First-principles data

At the GGA-PBEsol level, Cu2Ga2S3Se (C2) (C2 order with 42% unlike pairs) shows a D_calc of 4.813 g cm⁻³, an average nearest-neighbour interatomic distance of 2.285 Å, a lattice parameter along the a axis of 7.577 Å, a b lattice parameter of 10.63 Å, a c-axis lattice parameter of 7.571 Å and a β (conventional cell) of 90.20 deg. According to GGA-PBEsol, ZrHfO4 (Cmmm) has a D_calc of 7.368 g cm⁻³, an average nearest-neighbour interatomic distance of 2.080 Å, a lattice parameter along the a axis of 6.827 Å, a b lattice parameter of 6.842 Å, a c-axis lattice parameter of 3.220 Å and a mean bond length between the Zr site and its 6 nearest neighbours of 2.096 Å. According to GGA-PBE, Mo2Co3Ni3 (P4mm) has a D_calc of 9.604 g cm⁻³, an average nearest-neighbour interatomic distance of 2.528 Å, a lattice parameter along the a axis of 3.608 Å, a c-axis lattice parameter of 7.238 Å and a mean bond length between the Mo site and its 12 nearest neighbours of 2.554 Å. According to PBE+D3(BJ), Sr3Fe2O5Cl2 (I4/mmm) has a D_calc of 4.787 g cm⁻³, an average nearest-neighbour interatomic distance of 2.283 Å, a lattice parameter along the a axis of 3.912 Å, a c-axis lattice parameter of 23.83 Å and a mean bond length between the Cl site and its 18 nearest neighbours of 3.419 Å. In the lab, Sr3Fe2O5Cl2 (I4/mmm) shows a = 3.947, c = 23.799 Å (powder XRD).